When unstrained BAs (zinc blende, F-43m) is measured, the smallest direct gap is 4.12 eV (300 K, spectroscopic ellipsometry). HSE06 predicts that w-boron arsenide (-3% uniaxial strain along [0001]) has a theoretical smallest direct gap of 2.677 eV.

DD-r2SCANH gives F [Cmce] (at 1 GPa) a theoretical smallest direct gap of 12.53 eV.

HSE06 gives rhombohedral ScAl2CNO [#166] (+1.5% uniaxial strain along [11-20]) a theoretical smallest direct gap of 1.964 eV, an energy relative to the unstrained cell of 2.617 meV/atom and a uniaxial stress, positive in tension of 5.012 GPa.

LDA predicts that Ca3MgF8 [Immm] (on the lattice of MgCd3F8) has a theoretical smallest direct gap of 6.634 eV.